Simulation summary

Q: What does DFT-PBE give for a (110)-oriented surface of B3 ZnO (t_film = 4.9 Å)?
A: The electron affinity is 4.37 eV.
Measurements on ZnO (P63mc) find an electron affinity of 4.5 eV.

Q: What does DFT-PBEsol give for the (110) surface of rock-salt CaTe in Fm-3m (20.0 Å film)?
A: The electron affinity is 3.08 eV.
When CaTe (Fm-3m) is measured, the electron affinity is 3.53 eV (temperature dependence of conductivity and thermionic emission).

Q: What does HSE06@PBE give for an isolated sheet of tetragonal GeS2 in P4_2/nmc (number of layers: 3)?
A: The electron affinity is 4.05 eV.

Task: estimate the PW91 result for a (11-20)-oriented surface of rhombohedral B2NP in R3m (t_film = 7.2 Å).
Answer: electron affinity 4.71 eV

Q: What does DFT-PBEsol give for the (111) surface of antifluorite Mg2Sn in Fm-3m (11.7 Å film)?
A: The electron affinity is 3.23 eV.

Task: estimate the LAK result for a sheet of CrSiTe3.
Answer: electron affinity 4.29 eV

Q: What does DFT-HSE06 give for a sheet of WSTe in R3m (1 layer) (remark: doubtful)?
A: The electron affinity is 2.89 eV.

Task: estimate the PBE+D3(BJ) result for a (101)-oriented surface of tetragonal Bi2O2S in I4/mmm (t_film = 3.6 Å).
Answer: electron affinity 3.27 eV

Q: What does DFT-PBEsol give for a (11-20)-oriented surface of rhombohedral In5P2AsSb2 in R3m (t_film = 8.7 Å)?
A: The electron affinity is 3.98 eV.

Q: What does HSE06@PBE give for the (110) surface of cubic BAs in F-43m (20.4 Å film)?
A: The electron affinity is 4.35 eV.

Q: What does r2SCAN+rVV10 give for a (0001)-oriented surface of trigonal Te (t_film = 6.0 Å)?
A: The electron affinity is 4.87 eV.
Experimentally, Te (P3121) has an electron affinity of 4.6 eV.

Task: estimate the PBE+D3(BJ) result for a (001)-oriented surface of monoclinic RbSO2F in P2_1/m (t_film = 6.8 Å).
Answer: electron affinity 1.85 eV

Task: estimate the DFT-PBE result for a (010)-oriented surface of monoclinic Sb2STe2 in C2/m (t_film = 8.3 Å) (remark: doubtful: the cells may differ in a second way, such as a distortion that only some of them made, so their differences needn't come from the stated change).
Answer: electron affinity 3.95 eV

Task: estimate the PBE+D3 result for an isolated sheet of trigonal CuI in P3m1 (1L).
Answer: electron affinity 2.38 eV
Measurements on CuI (F-43m) find an electron affinity of 3 eV.

Q: What does DFT-PBEsol give for the (11-20) surface of hexagonal La2O3 in P-3m1 (3.9 Å film)?
A: The electron affinity is 1.32 eV.
As measured, La2O3 (P-3m1) has an electron affinity of 1.9 eV.

Task: estimate the DFT-PBEsol result for a neutral Se vacancy (site 1 of 2) in a sheet of As2Se3 (30-atom cell).
Answer: electron affinity 3.88 eV